Calculations on CdGe2I6 (P-31m) with DD-r²SCANH with spin-orbit coupling yield an E_g^dir − E_g (DD-r2SCANH) of 0.25 eV.
Calculations on thorium tin bromide (ThSnBr6) (P4_2/m) with r²SCAN+rVV10 yield a volume of 31 A^3/atom.
Calculations on Li5O2Cl (Imm2) with r²SCAN yield a density of 1.99 g/cm³ and a formation energy with respect to competing phases of 62 meV/atom.
Calculations on a (10-10)-oriented surface of 2H-SiC (P6_3mc) with r²SCAN+rVV10 yield an IP of 5.8 eV. Experiment gives SiC (cubic, F-43m) an ionisation energy of 7 eV (photoemission threshold).
Calculations on copper iodide (CuI) (Pbam) with r²SCAN+rVV10 yield a volume of 26 A^3/atom. When CuI (F-43m) is measured, the volume is 29.08 Å³/atom (diffraction).
Calculations on AlN: AlN with 5 N added, in charge state +2, structure b30247 with PBEsol yield an energy relative to the starting structure of 0.17 eV.
With r²SCAN, we obtain for the (110) surface of AcRu4B4 (P42/n) a specific surface energy of 2.0 J m⁻².
With PBEsol, we obtain for HfO2: monoclinic HfO2 with 2 N and 1 Si added, and 1 Hf and 1 O removed, structure 3da9a2 an energy relative to the starting structure of -0.45 eV.
With r²SCAN, we obtain for RbBaScSi2O7 (P21/m) a density of 4.27 g/cm³, a formation energy with respect to competing phases of -23 meV/atom and an energy of cohesion of 6.21 eV/atom.
Calculations on Tl2CuPS4 (C222) with HSE yield a calculated band gap of 1.7 eV.
Calculations on Pr2Co2B2Br (I4/mmm) with r²SCAN yield a density of 6.93 g/cm³, a formation energy with respect to competing phases of 23 meV/atom and a DOS at the Fermi level of 0.48 per eV per atom.
Calculations on InP: InP with 1 Be, 1 Mg and 2 H added, and 2 In removed, structure b021b9 with PBEsol yield an energy relative to the starting structure of 0.20 eV.